Relaxed structures from a DFT study of Sc on Y's site in Y3Al5O12 (Ia-3d)

They can include metastable forms and reference structures, such as a clean host or a free molecule. Learned potentials proposed many of the starting structures, and made any amorphous part.

A periodic cell (Al20O48ScY11, charge +2), relaxed in HSE06 with forces of up to 0.12 eV/Å left:
80
Lattice="6.0052 6.0052 -6.0052 6.0052 6.0052 6.0052 6.0052 -6.0052 -6.0052" pbc="T T T"
O 11.738 0.584 -10.211
Al 9.036 -2.968 -9.018
Al 10.561 -0.015 -9.018
Al 9.017 2.992 -9.014
O 13.21 2.351 -8.622
O 9.412 1.199 -8.421
Al 11.991 2.987 -7.499
O 8.444 3.336 -7.195
O 7.791 -0.355 -6.613
O 11.425 1.755 -6.379
O 12.572 4.208 -6.364
O 6.679 -4.297 -6.333
Y 14.948 4.515 -6.053
Al 8.996 -1.485 -5.991
Y 9.022 1.459 -6.028
Al 9.118 4.365 -5.956
Al 11.983 5.997 -5.973
O 6.571 1.817 -5.673
O 10.23 -0.371 -5.401
O 13.76 6.389 -5.414
O 7.727 5.053 -4.95
O 8.388 -2.629 -4.792
O 14.453 2.646 -4.802
O 9.75 3.267 -4.762
Al 5.896 3.056 -4.645
Y 6.007 -3.007 -4.494
Y 12.078 2.958 -4.494
O 6.372 -0.581 -4.219
O 12.398 0.59 -4.206
O 11.624 5.4 -4.207
O 7.282 4.072 -3.962
O 8.612 1.273 -3.571
O 15.4 4.803 -3.61
O 9.26 7.175 -3.63
O 13.227 8.403 -3.36
O 4.908 2.49 -3.342
Al 8.992 -2.997 -3.01
Y 4.503 -0.024 -3.031
Al 7.483 0.029 -2.991
Y 10.51 -0.015 -3.02
Al 9.194 2.987 -2.98
Al 10.459 5.996 -3.02
Y 13.512 6.005 -3.004
Sc 7.507 6.2 -2.811
O 4.801 -2.39 -2.644
O 10.868 2.371 -2.585
O 13.265 3.596 -2.621
O 8.621 -1.201 -2.415
O 2.692 1.239 -2.413
O 9.28 4.805 -2.422
O 6.317 0.592 -1.766
O 5.755 5.38 -1.835
O 11.607 6.594 -1.806
Al 12.089 2.973 -1.467
Y 11.997 8.987 -1.544
Y 5.978 2.983 -1.428
O 8.336 2.679 -1.296
O 9.593 8.636 -1.251
O 3.633 3.384 -1.189
O 7.808 6.394 -0.655
O 10.152 0.42 -0.633
O 4.102 -0.338 -0.517
O 11.432 4.181 -0.361
Al 11.827 0.023 -0.018
Al 8.931 1.538 -0.032
Y 3.03 1.576 -0.021
Y 9.008 4.519 -0.006
Al 6.022 6 0.003
Al 12.002 6.002 -0.012
Al 9.028 7.516 -0.018
O 11.267 10.253 0.261
O 5.375 1.815 0.379
O 6.627 4.218 0.371
O 10.214 6.368 0.61
O 9.587 2.644 1.176
Al 6.018 3.019 1.514
O 8.642 4.79 2.418
O 4.784 3.608 2.629
Al 7.531 6.02 3.028
O 6.403 5.439 4.272

A periodic cell (Al20O48ScY11), relaxed in HSE06:
80
Lattice="6.0052 6.0052 -6.0052 6.0052 6.0052 6.0052 6.0052 -6.0052 -6.0052" pbc="T T T"
O 11.736 0.581 -10.188
Al 10.55 -0.001 -9.011
Al 14.994 2.988 -9.002
O 13.217 2.375 -8.636
O 9.394 1.203 -8.412
Al 12.012 2.995 -7.507
O 8.41 3.364 -7.218
O 7.794 -0.365 -6.613
O 6.614 -4.216 -6.372
O 11.407 1.791 -6.368
O 12.61 4.212 -6.37
Al 9.008 -1.504 -6.009
Y 9.013 1.499 -6.011
Al 9.01 4.499 -6
Y 15.017 4.506 -6.005
Al 6.027 5.995 -5.993
O 6.606 1.792 -5.646
O 10.229 -0.368 -5.424
O 7.805 5.629 -5.377
O 13.799 6.369 -5.402
O 8.404 -2.639 -4.795
O 14.415 2.638 -4.8
O 9.615 3.36 -4.796
Y 6.016 -3.014 -4.499
Al 6.008 3.011 -4.511
Y 12.008 3.004 -4.506
O 6.371 -0.605 -4.218
O 12.379 0.602 -4.219
O 11.627 5.407 -4.21
O 8.642 1.212 -3.609
O 15.4 4.8 -3.605
O 9.284 7.183 -3.586
O 4.801 2.4 -3.372
O 7.211 3.636 -3.379
O 13.226 8.402 -3.369
Al 3.011 -3.005 -3.006
Y 4.506 0 -3.004
Al 7.505 0 -3.005
Y 10.51 -0.001 -3.006
Al 3.011 3.003 -3.007
Al 8.99 3.016 -3.013
Sc 7.508 6.002 -3.002
Al 10.471 6.005 -3.006
Y 13.514 6.005 -3.005
O 4.8 -2.4 -2.641
O 10.793 2.417 -2.638
O 13.226 3.608 -2.642
O 8.643 -1.211 -2.402
O 2.64 1.212 -2.402
O 9.287 4.824 -2.424
O 6.37 0.605 -1.792
O 5.728 5.421 -1.826
O 11.626 6.602 -1.801
Y 6.015 3.01 -1.51
Al 12.014 3.002 -1.503
Y 12.008 9.004 -1.506
O 8.403 2.637 -1.216
O 3.616 3.371 -1.215
O 9.615 8.649 -1.214
O 4.21 -0.366 -0.606
O 10.231 0.367 -0.585
O 7.805 6.377 -0.64
O 11.4 4.213 -0.373
Al 6 -0.001 -0.001
Y 2.994 1.494 0.007
Al 9.007 1.501 -0.002
Y 9 4.508 -0.013
Al 6.025 6.014 -0.018
Al 12.005 6.005 -0.004
Al 9.008 7.508 -0.013
O 5.394 1.79 0.368
O 6.615 4.215 0.362
O 11.407 10.219 0.355
O 10.214 6.368 0.6
O 9.621 2.631 1.209
Al 6.009 3.002 1.497
O 8.645 4.792 2.395
O 4.787 3.586 2.632
Al 7.511 6.004 2.999
O 6.373 5.402 4.211

A periodic cell (Al20O48ScY11, charge -1, net moment 1 μB), relaxed in HSE06:
80
Lattice="6.0052 6.0052 -6.0052 6.0052 6.0052 6.0052 6.0052 -6.0052 -6.0052" pbc="T T T"
O 11.648 0.597 -10.226
Al 10.535 -0.001 -9.011
O 13.229 2.427 -8.615
O 9.379 1.21 -8.418
Al 12.012 3.008 -7.501
O 8.409 3.354 -7.226
O 7.801 -0.368 -6.614
O 6.614 -4.223 -6.384
O 11.397 1.799 -6.367
O 12.612 4.219 -6.361
Al 9.011 -1.507 -6.008
Y 9.013 1.494 -6.013
Al 9.01 4.494 -6.014
Y 15.019 4.507 -6.004
Al 6.019 5.994 -5.988
O 6.607 1.784 -5.656
O 10.224 -0.368 -5.407
O 7.792 5.608 -5.433
O 13.807 6.372 -5.403
O 8.402 -2.627 -4.788
O 14.414 2.65 -4.79
O 9.624 3.361 -4.806
Y 6.028 -3.06 -4.488
Al 6.006 2.996 -4.515
Y 12.009 3.006 -4.501
O 6.375 -0.596 -4.215
O 12.37 0.611 -4.212
O 11.643 5.412 -4.216
O 8.652 1.206 -3.618
O 15.384 4.795 -3.599
O 9.373 7.22 -3.604
O 4.794 2.402 -3.374
O 7.225 3.577 -3.403
O 13.219 8.401 -3.373
Y 4.503 0 -3.006
Al 7.512 -0.001 -3.006
Y 10.511 -0.001 -3.006
Al 3.007 3 -2.993
Al 8.998 3.021 -3.016
Sc 7.508 6 -3
Al 10.486 6.005 -3.006
Y 13.513 6.004 -3.005
Al 8.997 8.987 -2.995
O 4.794 -2.404 -2.637
O 10.798 2.401 -2.638
O 13.22 3.608 -2.638
O 8.652 -1.207 -2.394
O 2.635 1.21 -2.41
O 9.376 4.788 -2.407
O 6.375 0.594 -1.796
O 5.64 5.406 -1.788
O 11.642 6.598 -1.795
Al 12.01 3.002 -1.499
Y 6.029 3.06 -1.526
Y 12.008 9.003 -1.51
O 8.402 2.625 -1.223
O 3.597 3.358 -1.207
O 9.624 8.648 -1.206
O 4.218 -0.37 -0.603
O 10.224 0.366 -0.603
O 7.792 6.402 -0.579
O 11.418 4.206 -0.359
Y 8.987 4.525 -0.061
Al 6.004 0.011 -0.006
Al 9.012 1.505 -0.003
Al 6.019 6.015 -0.022
Al 12.008 5.992 -0.001
Al 9.01 7.515 0.003
Y 2.982 1.479 0.053
O 5.413 1.798 0.352
O 6.614 4.222 0.373
O 11.397 10.21 0.356
O 10.222 6.374 0.597
O 9.603 2.646 1.201
Al 6.004 3.002 1.493
O 8.64 4.794 2.404
O 4.792 3.602 2.632
Al 9.012 3.005 2.987
Al 7.504 6.005 3
O 6.364 5.392 4.206

A periodic cell (Al20O48ScY11, charge +1, net moment 1 μB), relaxed in HSE06 with forces of up to 0.18 eV/Å left:
80
Lattice="6.0052 6.0052 -6.0052 6.0052 6.0052 6.0052 6.0052 -6.0052 -6.0052" pbc="T T T"
O 11.717 0.569 -10.241
Al 9.035 -2.969 -8.993
Al 10.572 0.021 -9.003
Al 9.025 2.988 -9.005
O 13.219 2.334 -8.617
O 9.407 1.209 -8.399
Al 12.008 2.973 -7.502
O 8.405 3.366 -7.221
O 7.792 -0.36 -6.612
O 6.615 -4.222 -6.389
O 12.61 4.209 -6.377
O 11.366 1.794 -6.345
Al 8.984 -1.508 -6.003
Al 6.01 -0.008 -6.009
Al 11.917 -0.018 -6.036
Y 8.989 1.514 -6.001
Al 9.021 4.496 -6.017
Y 15.009 4.524 -6.02
O 6.603 1.791 -5.649
O 10.202 -0.372 -5.402
O 7.788 5.617 -5.401
O 13.8 6.363 -5.401
O 8.388 -2.65 -4.796
O 14.449 2.703 -4.759
O 9.603 3.39 -4.775
Y 6.028 -3.017 -4.499
Al 5.999 3.017 -4.529
Y 12.005 3.059 -4.506
O 12.458 0.605 -4.269
O 6.382 -0.614 -4.218
O 11.613 5.404 -4.2
O 8.643 1.212 -3.602
O 15.425 4.82 -3.579
O 9.262 7.149 -3.643
O 4.816 2.406 -3.372
O 7.221 3.66 -3.42
O 13.231 8.402 -3.38
Sc 7.504 5.881 -3.293
Y 4.529 -0.014 -2.988
Al 7.507 -0.007 -3.004
Y 10.486 -0.032 -3.008
Al 8.996 3.009 -3.004
Al 10.458 6.013 -2.991
Y 13.518 6.007 -3.003
Al 8.974 8.957 -3
O 10.798 2.422 -2.653
O 4.808 -2.41 -2.643
O 13.233 3.62 -2.633
O 8.646 -1.226 -2.406
O 2.661 1.218 -2.405
O 9.229 4.881 -2.357
O 6.383 0.605 -1.789
O 5.818 5.475 -1.846
O 11.622 6.608 -1.797
Y 6.037 3.005 -1.515
Al 12.017 3.006 -1.507
Y 12.014 8.986 -1.523
O 8.401 2.642 -1.22
O 3.635 3.389 -1.206
O 9.603 8.615 -1.213
O 4.213 -0.368 -0.613
O 10.217 0.373 -0.626
O 11.395 4.21 -0.371
O 7.726 6.474 -0.253
Al 6 0.001 0.001
Al 11.999 0.004 -0.042
Y 3.013 1.504 -0.019
Al 9 1.497 -0.01
Y 9.021 4.471 0.034
Al 9.107 7.578 0.098
O 11.399 10.22 0.323
O 5.397 1.785 0.354
O 6.584 4.219 0.355
O 10.236 6.356 0.616
O 9.622 2.62 1.204
Al 6.001 2.99 1.492
O 8.664 4.779 2.394
O 4.771 3.562 2.63
Al 7.552 5.997 3.008
O 6.366 5.417 4.173

A periodic cell (Al20O48ScY11, charge -2), relaxed in HSE06 with forces of up to 0.11 eV/Å left:
80
Lattice="6.0052 6.0052 -6.0052 6.0052 6.0052 6.0052 6.0052 -6.0052 -6.0052" pbc="T T T"
O 11.647 0.582 -10.231
Al 10.536 0.004 -9.013
O 13.245 2.425 -8.596
O 9.382 1.213 -8.42
Al 12.019 3.011 -7.502
O 8.419 3.358 -7.228
O 7.809 -0.357 -6.617
O 6.61 -4.23 -6.412
O 11.403 1.806 -6.366
O 12.615 4.223 -6.36
Al 9.021 -1.494 -6.01
Y 9.021 1.501 -6.014
Al 9.018 4.497 -6.016
Y 15.025 4.508 -6.007
Al 6.028 5.995 -5.992
O 6.612 1.79 -5.661
O 10.234 -0.357 -5.41
O 7.791 5.593 -5.429
O 13.814 6.369 -5.405
O 8.421 -2.595 -4.777
O 14.426 2.655 -4.793
O 9.633 3.365 -4.809
Y 6.054 -3.066 -4.498
Al 6.013 3.001 -4.52
Y 12.017 3.01 -4.501
O 6.39 -0.579 -4.223
O 12.382 0.619 -4.213
O 11.648 5.417 -4.219
O 8.659 1.209 -3.624
O 15.387 4.8 -3.601
O 9.386 7.227 -3.588
O 4.801 2.413 -3.385
O 7.24 3.588 -3.426
O 13.226 8.406 -3.37
Y 4.51 0.003 -3.01
Al 7.519 0.004 -3.008
Y 10.521 0.005 -3.009
Al 3.018 3.004 -2.993
Al 9.002 3.025 -3.022
Sc 7.512 6.009 -3.007
Al 10.498 6.009 -3.008
Y 13.515 6.008 -3.007
Al 9.003 8.993 -2.994
O 4.801 -2.405 -2.63
O 10.802 2.406 -2.645
O 13.226 3.613 -2.645
O 8.659 -1.201 -2.392
O 2.639 1.219 -2.42
O 9.385 4.792 -2.429
O 6.389 0.586 -1.794
O 5.642 5.432 -1.79
O 11.649 6.602 -1.798
Al 12.014 3.007 -1.508
Y 6.056 3.077 -1.521
Y 12.015 9.007 -1.511
O 8.422 2.602 -1.238
O 3.594 3.382 -1.214
O 9.633 8.652 -1.207
O 4.225 -0.371 -0.6
O 10.234 0.364 -0.604
O 7.79 6.426 -0.587
O 11.432 4.218 -0.382
Y 8.976 4.521 -0.075
Al 6.006 0.018 -0.008
Al 9.021 1.501 -0.006
Al 6.028 6.023 -0.023
Al 12.012 5.995 -0.004
Al 9.017 7.52 0
Y 2.968 1.493 0.066
O 5.427 1.797 0.369
O 6.611 4.238 0.396
O 11.402 10.212 0.35
O 10.231 6.386 0.589
O 9.599 2.628 1.205
Al 6.009 3.006 1.497
O 8.643 4.793 2.411
O 4.798 3.606 2.636
Al 9.024 3.009 2.983
Al 7.515 6.01 2.997
O 6.377 5.394 4.203

A periodic cell (Al20O48ScY11, charge +2), relaxed in DD-RSH-CAM with forces of up to 0.27 eV/Å left:
80
Lattice="6.0052 6.0052 -6.0052 6.0052 6.0052 6.0052 6.0052 -6.0052 -6.0052" pbc="T T T"
O 11.736 0.574 -10.213
Al 9.039 -2.968 -9.021
Al 10.559 -0.015 -9.025
Al 9.014 2.994 -9.012
O 13.206 2.357 -8.626
O 9.412 1.199 -8.438
Al 11.992 2.985 -7.501
O 8.462 3.332 -7.19
O 7.798 -0.351 -6.597
O 11.44 1.756 -6.379
O 12.555 4.202 -6.361
O 6.668 -4.289 -6.331
Y 14.947 4.516 -6.059
Al 8.997 -1.485 -5.99
Y 9.026 1.466 -6.032
Al 11.98 5.995 -5.973
Al 9.116 4.35 -5.939
O 6.553 1.822 -5.678
O 10.23 -0.37 -5.416
O 13.757 6.387 -5.431
O 7.735 5.043 -4.95
O 8.403 -2.631 -4.794
O 14.469 2.649 -4.808
O 9.743 3.252 -4.752
Al 5.898 3.073 -4.661
Y 6.006 -3.009 -4.492
Y 12.078 2.952 -4.495
O 6.372 -0.563 -4.216
O 12.398 0.576 -4.207
O 11.628 5.414 -4.207
O 7.274 4.073 -3.972
O 8.617 1.27 -3.55
O 15.396 4.804 -3.596
O 9.26 7.17 -3.612
O 4.918 2.518 -3.352
O 13.222 8.418 -3.356
Al 8.99 -3.001 -3.009
Y 4.505 -0.026 -3.03
Al 7.483 0.03 -2.987
Y 10.51 -0.019 -3.023
Al 9.209 2.982 -2.969
Al 10.461 5.992 -3.02
Y 13.512 6.007 -3.004
Sc 7.507 6.197 -2.811
O 4.802 -2.405 -2.645
O 10.879 2.38 -2.585
O 13.268 3.579 -2.624
O 8.621 -1.202 -2.429
O 2.695 1.238 -2.425
O 9.284 4.802 -2.432
O 6.314 0.581 -1.766
O 5.752 5.398 -1.839
O 11.607 6.578 -1.806
Al 12.092 2.976 -1.468
Y 11.993 8.983 -1.541
Y 5.975 2.986 -1.429
O 8.347 2.678 -1.29
O 3.62 3.379 -1.183
O 9.579 8.637 -1.25
O 10.142 0.421 -0.625
O 7.814 6.39 -0.647
O 4.092 -0.347 -0.488
O 11.453 4.179 -0.355
Al 11.813 0.035 -0.022
Al 8.928 1.537 -0.029
Y 3.034 1.574 -0.019
Y 9.006 4.517 -0.009
Al 6.024 6.001 0
Al 12.005 6.004 -0.011
Al 9.028 7.515 -0.021
O 11.274 10.263 0.245
O 5.389 1.821 0.374
O 6.61 4.216 0.37
O 10.212 6.365 0.595
O 9.566 2.649 1.175
Al 6.016 3.019 1.517
O 8.643 4.795 2.436
O 4.783 3.595 2.631
Al 7.53 6.023 3.03
O 6.396 5.46 4.269

A periodic cell (Al20O48ScY11), relaxed in DD-RSH-CAM:
80
Lattice="6.0052 6.0052 -6.0052 6.0052 6.0052 6.0052 6.0052 -6.0052 -6.0052" pbc="T T T"
O 11.738 0.566 -10.186
Al 10.55 -0.001 -9.011
Al 14.994 2.988 -9.002
O 13.215 2.39 -8.638
O 9.393 1.201 -8.427
Al 12.012 2.995 -7.507
O 8.425 3.362 -7.216
O 7.796 -0.364 -6.598
O 6.599 -4.214 -6.371
O 11.423 1.793 -6.366
O 12.595 4.21 -6.368
Al 9.008 -1.504 -6.009
Y 9.014 1.498 -6.011
Al 9.01 4.499 -6
Y 15.017 4.506 -6.005
Al 6.027 5.995 -5.993
O 6.591 1.794 -5.647
O 10.227 -0.367 -5.439
O 7.807 5.63 -5.393
O 13.801 6.368 -5.418
O 8.419 -2.64 -4.797
O 14.431 2.64 -4.802
O 9.6 3.358 -4.798
Y 6.016 -3.014 -4.499
Al 6.008 3.011 -4.511
Y 12.008 3.004 -4.506
O 6.37 -0.59 -4.216
O 12.378 0.586 -4.217
O 11.629 5.422 -4.207
O 8.643 1.21 -3.594
O 15.399 4.802 -3.59
O 9.283 7.181 -3.571
O 4.803 2.415 -3.37
O 7.209 3.621 -3.378
O 13.224 8.417 -3.368
Al 3.011 -3.005 -3.006
Y 4.506 0 -3.004
Al 7.505 0 -3.005
Y 10.509 -0.001 -3.006
Al 3.011 3.003 -3.007
Al 8.99 3.016 -3.013
Sc 7.509 6.002 -3.002
Al 10.471 6.005 -3.006
Y 13.515 6.005 -3.005
O 4.802 -2.415 -2.642
O 10.795 2.432 -2.64
O 13.224 3.592 -2.644
O 8.644 -1.209 -2.417
O 2.641 1.21 -2.417
O 9.286 4.826 -2.439
O 6.369 0.589 -1.795
O 5.73 5.437 -1.828
O 11.628 6.587 -1.803
Y 6.015 3.01 -1.51
Al 12.014 3.002 -1.503
Y 12.008 9.004 -1.506
O 8.419 2.638 -1.214
O 3.6 3.37 -1.213
O 9.6 8.65 -1.212
O 4.208 -0.365 -0.59
O 10.229 0.366 -0.57
O 7.807 6.376 -0.625
O 11.415 4.211 -0.371
Al 6 -0.001 -0.001
Y 2.994 1.494 0.007
Al 9.007 1.501 -0.002
Y 9 4.509 -0.013
Al 6.025 6.014 -0.018
Al 12.005 6.005 -0.004
Al 9.008 7.508 -0.013
O 5.41 1.792 0.367
O 6.599 4.213 0.36
O 11.422 10.217 0.353
O 10.212 6.367 0.585
O 9.606 2.633 1.206
Al 6.009 3.002 1.497
O 8.646 4.793 2.41
O 4.789 3.571 2.634
Al 7.511 6.004 2.999
O 6.372 5.417 4.209

A periodic cell (Al20O48ScY11, charge -1, net moment 1 μB), relaxed in DD-RSH-CAM:
80
Lattice="6.0052 6.0052 -6.0052 6.0052 6.0052 6.0052 6.0052 -6.0052 -6.0052" pbc="T T T"
O 11.648 0.584 -10.224
Al 10.532 -0.001 -9.011
O 13.228 2.449 -8.62
O 9.374 1.207 -8.431
Al 12.012 3.01 -7.503
O 8.424 3.352 -7.222
O 7.804 -0.364 -6.6
O 6.598 -4.22 -6.384
O 11.413 1.801 -6.368
O 12.597 4.215 -6.358
Al 9.011 -1.505 -6.01
Y 9.013 1.497 -6.012
Al 9.009 4.496 -6.016
Y 15.018 4.508 -6.005
Al 6.02 5.995 -5.989
O 6.592 1.788 -5.659
O 7.793 5.614 -5.456
O 10.22 -0.364 -5.422
O 13.809 6.367 -5.416
O 8.418 -2.628 -4.792
O 14.43 2.651 -4.795
O 9.608 3.361 -4.807
Y 6.029 -3.059 -4.49
Al 6.008 2.994 -4.514
Y 12.008 3.006 -4.503
O 6.373 -0.578 -4.215
O 12.367 0.597 -4.208
O 11.646 5.426 -4.213
O 8.655 1.201 -3.604
O 15.38 4.797 -3.585
O 9.373 7.218 -3.592
O 4.797 2.416 -3.37
O 7.223 3.556 -3.397
O 13.217 8.415 -3.368
Y 4.506 -0.001 -3.006
Al 7.511 -0.001 -3.006
Y 10.51 -0.001 -3.006
Al 3.008 3 -2.995
Al 8.997 3.02 -3.015
Sc 7.51 6.002 -3.003
Al 10.488 6.005 -3.006
Y 13.513 6.004 -3.006
Al 8.996 8.988 -2.997
O 4.796 -2.417 -2.64
O 10.802 2.415 -2.642
O 13.217 3.593 -2.643
O 8.655 -1.203 -2.408
O 2.638 1.208 -2.427
O 9.374 4.79 -2.42
O 6.373 0.577 -1.796
O 5.641 5.419 -1.792
O 11.646 6.584 -1.799
Al 12.01 3.004 -1.501
Y 6.031 3.058 -1.52
Y 12.008 9.003 -1.509
O 8.419 2.625 -1.22
O 3.583 3.356 -1.206
O 9.608 8.648 -1.204
O 4.215 -0.366 -0.589
O 10.22 0.363 -0.589
O 7.793 6.395 -0.557
O 11.433 4.205 -0.357
Y 8.986 4.519 -0.06
Al 6.003 0.009 -0.005
Al 9.011 1.503 -0.001
Al 6.019 6.013 -0.021
Al 12.009 5.994 -0.001
Al 9.009 7.512 0.004
Y 2.982 1.483 0.054
O 5.427 1.799 0.351
O 6.598 4.218 0.374
O 11.413 10.208 0.356
O 10.219 6.369 0.583
O 9.588 2.648 1.2
Al 6.005 3 1.496
O 8.643 4.795 2.421
O 4.796 3.588 2.636
Al 9.012 3.004 2.989
Al 7.505 6.004 3
O 6.361 5.407 4.201

A periodic cell (Al20O48ScY11, charge -2), relaxed in DD-RSH-CAM with forces of up to 0.14 eV/Å left:
80
Lattice="6.0052 6.0052 -6.0052 6.0052 6.0052 6.0052 6.0052 -6.0052 -6.0052" pbc="T T T"
O 11.693 0.571 -10.207
Al 10.533 0.026 -9.028
O 13.22 2.516 -8.63
O 9.375 1.224 -8.443
Al 12.011 3.025 -7.502
O 8.428 3.348 -7.22
O 7.81 -0.349 -6.609
O 6.604 -4.213 -6.384
O 11.4 1.815 -6.369
O 12.61 4.216 -6.349
Al 9.007 -1.498 -6.011
Al 12.013 0.02 -6.01
Y 9.014 1.499 -6.015
Al 9.024 4.501 -6.029
Y 15.031 4.513 -6.009
Al 6.047 5.999 -5.976
O 6.588 1.785 -5.667
O 7.815 5.63 -5.521
O 10.212 -0.357 -5.405
O 13.823 6.367 -5.415
O 8.426 -2.626 -4.795
O 14.447 2.662 -4.791
O 9.634 3.365 -4.821
Y 6.011 -3.042 -4.498
Al 6.014 2.997 -4.526
Y 12.018 3.009 -4.507
O 6.382 -0.574 -4.224
O 12.38 0.626 -4.209
O 11.663 5.44 -4.226
O 8.653 1.207 -3.633
O 15.391 4.812 -3.598
O 9.342 7.203 -3.576
O 7.264 3.595 -3.47
O 4.816 2.433 -3.382
O 13.218 8.418 -3.365
Y 4.515 0.021 -3.025
Al 7.521 0 -3.012
Y 10.512 0.006 -3.009
Al 3.035 3.012 -2.99
Al 9.021 3.006 -3.026
Al 10.501 6.023 -3.03
Y 13.523 6.013 -3.007
Al 8.982 8.978 -2.997
Sc 7.517 5.758 -2.755
O 13.225 3.605 -2.659
O 4.791 -2.408 -2.638
O 10.823 2.401 -2.65
O 9.441 4.768 -2.451
O 8.673 -1.188 -2.409
O 2.645 1.22 -2.432
O 6.389 0.544 -1.801
O 5.589 5.453 -1.768
O 11.649 6.596 -1.811
Al 12.028 3.008 -1.509
Y 6.144 3.143 -1.511
Y 12.014 9.008 -1.507
O 8.459 2.54 -1.26
O 3.554 3.375 -1.212
O 9.609 8.659 -1.203
O 4.235 -0.364 -0.595
O 10.249 0.35 -0.574
O 7.764 6.471 -0.594
O 11.475 4.212 -0.375
Y 8.886 4.512 -0.144
Al 6.018 0.026 -0.02
Y 3.015 1.496 0.038
Al 9.039 1.488 -0.001
Al 11.995 5.99 -0.011
Al 9.016 7.524 0.003
O 11.425 10.209 0.346
O 5.438 1.802 0.37
O 6.571 4.26 0.462
O 10.214 6.381 0.569
O 9.592 2.633 1.198
Al 5.99 3.002 1.515
O 8.644 4.803 2.456
O 4.782 3.574 2.655
Al 9.013 3.022 2.975
Al 7.51 6.012 3.001
O 6.355 5.412 4.188

A periodic cell (Al20O48ScY11, charge -2), relaxed in DD-RSH-CAM:
80
Lattice="6.0052 6.0052 -6.0052 6.0052 6.0052 6.0052 6.0052 -6.0052 -6.0052" pbc="T T T"
O 11.678 0.58 -10.218
Al 10.538 0.021 -9.025
O 13.222 2.528 -8.631
O 9.375 1.218 -8.443
Al 12.01 3.026 -7.502
O 8.425 3.345 -7.219
O 7.812 -0.347 -6.609
O 6.603 -4.213 -6.384
O 11.401 1.816 -6.367
O 12.61 4.215 -6.348
Al 9.009 -1.496 -6.011
Al 12.014 0.018 -6.012
Y 9.017 1.502 -6.015
Al 9.026 4.498 -6.03
Y 15.03 4.509 -6.007
Al 6.046 5.998 -5.98
O 6.591 1.788 -5.666
O 7.814 5.627 -5.532
O 10.214 -0.354 -5.403
O 13.825 6.364 -5.414
O 8.427 -2.625 -4.796
O 14.445 2.661 -4.792
O 9.634 3.364 -4.82
Y 6.009 -3.04 -4.497
Al 6.015 2.998 -4.52
Y 12.019 3.011 -4.507
O 6.382 -0.571 -4.224
O 12.377 0.626 -4.211
O 11.661 5.439 -4.222
O 8.657 1.208 -3.631
O 15.39 4.812 -3.598
O 9.356 7.214 -3.584
O 7.263 3.591 -3.46
O 4.813 2.432 -3.382
O 13.215 8.416 -3.363
Y 4.513 0.02 -3.025
Al 7.521 0.003 -3.011
Y 10.516 0.004 -3.007
Al 3.034 3.013 -2.99
Al 9.021 3.008 -3.023
Al 10.497 6.021 -3.026
Y 13.521 6.011 -3.008
Al 8.984 8.981 -2.997
Sc 7.514 5.807 -2.804
O 10.822 2.399 -2.65
O 13.223 3.606 -2.658
O 4.789 -2.41 -2.638
O 8.675 -1.183 -2.408
O 2.643 1.22 -2.432
O 9.437 4.767 -2.445
O 6.388 0.545 -1.799
O 5.593 5.446 -1.766
O 11.65 6.598 -1.811
Al 12.027 3.007 -1.509
Y 6.136 3.13 -1.506
Y 12.01 9.007 -1.507
O 8.458 2.541 -1.256
O 3.553 3.375 -1.212
O 9.609 8.659 -1.201
O 4.237 -0.366 -0.594
O 10.246 0.349 -0.574
O 7.767 6.46 -0.59
O 11.477 4.213 -0.374
Y 8.896 4.507 -0.128
Al 6.019 0.022 -0.017
Y 3.016 1.492 0.037
Al 9.038 1.488 0.002
Al 11.997 5.992 -0.012
Al 9.015 7.521 0.003
O 11.426 10.207 0.347
O 5.438 1.798 0.371
O 6.573 4.257 0.46
O 10.218 6.383 0.57
O 9.592 2.63 1.204
Al 5.992 2.999 1.512
O 8.641 4.8 2.456
O 4.785 3.575 2.653
Al 9.011 3.018 2.979
Al 7.509 6.013 2.998
O 6.355 5.409 4.184

A periodic cell (Al20O48ScY11, charge +1, net moment 1 μB), relaxed in DD-RSH-CAM:
80
Lattice="6.0052 6.0052 -6.0052 6.0052 6.0052 6.0052 6.0052 -6.0052 -6.0052" pbc="T T T"
O 11.722 0.548 -10.234
Al 9.035 -2.972 -8.993
Al 10.574 0.021 -8.994
Al 9.021 2.992 -9.008
O 13.219 2.386 -8.617
O 9.404 1.212 -8.419
Al 12.004 2.982 -7.501
O 8.421 3.361 -7.221
O 7.788 -0.36 -6.603
O 6.599 -4.222 -6.381
O 11.377 1.795 -6.351
O 12.591 4.202 -6.361
Al 8.98 -1.509 -6.01
Al 6.015 -0.009 -6.009
Al 11.908 -0.013 -6.011
Y 8.989 1.51 -6.002
Al 9.026 4.492 -6.021
Y 15.003 4.526 -6.025
Al 12.002 6.004 -5.999
O 6.588 1.795 -5.654
O 10.195 -0.373 -5.431
O 7.795 5.611 -5.416
O 13.801 6.36 -5.413
O 8.399 -2.649 -4.804
O 14.478 2.695 -4.764
O 9.589 3.383 -4.78
Y 6.04 -3.014 -4.491
Al 5.999 3.013 -4.528
Y 12 3.031 -4.5
O 6.38 -0.596 -4.213
O 12.404 0.583 -4.248
O 11.615 5.417 -4.196
O 8.644 1.213 -3.586
O 15.423 4.822 -3.555
O 9.254 7.147 -3.627
O 4.821 2.417 -3.369
O 7.219 3.647 -3.418
O 13.228 8.419 -3.38
Sc 7.505 5.84 -3.325
Y 4.523 -0.018 -2.982
Al 7.509 -0.008 -3.002
Y 10.503 -0.017 -3.01
Al 8.998 3.006 -3.004
Al 10.456 6.014 -2.991
Y 13.519 6.004 -3.002
Al 8.972 8.967 -3.004
O 4.803 -2.417 -2.645
O 10.792 2.449 -2.641
O 13.229 3.599 -2.638
O 8.654 -1.216 -2.415
O 2.657 1.21 -2.424
O 9.228 4.878 -2.373
O 6.38 0.586 -1.788
O 5.825 5.492 -1.836
O 11.62 6.594 -1.798
Y 6.036 3.001 -1.512
Al 12.018 3.005 -1.502
Y 12.016 8.999 -1.525
O 8.409 2.643 -1.214
O 3.616 3.38 -1.206
O 9.605 8.623 -1.214
O 4.209 -0.363 -0.599
O 10.211 0.368 -0.608
O 11.411 4.207 -0.363
O 7.755 6.489 -0.284
Al 11.996 0.001 -0.041
Y 3.008 1.507 -0.02
Al 8.998 1.495 -0.008
Y 9.041 4.46 0.034
Al 9.155 7.595 0.099
O 6.575 4.221 0.349
O 11.41 10.216 0.328
O 5.414 1.789 0.352
O 10.237 6.35 0.602
O 9.608 2.623 1.198
Al 6.002 2.996 1.49
O 8.656 4.788 2.397
O 4.776 3.549 2.628
Al 7.526 6.004 2.991
O 6.366 5.424 4.185
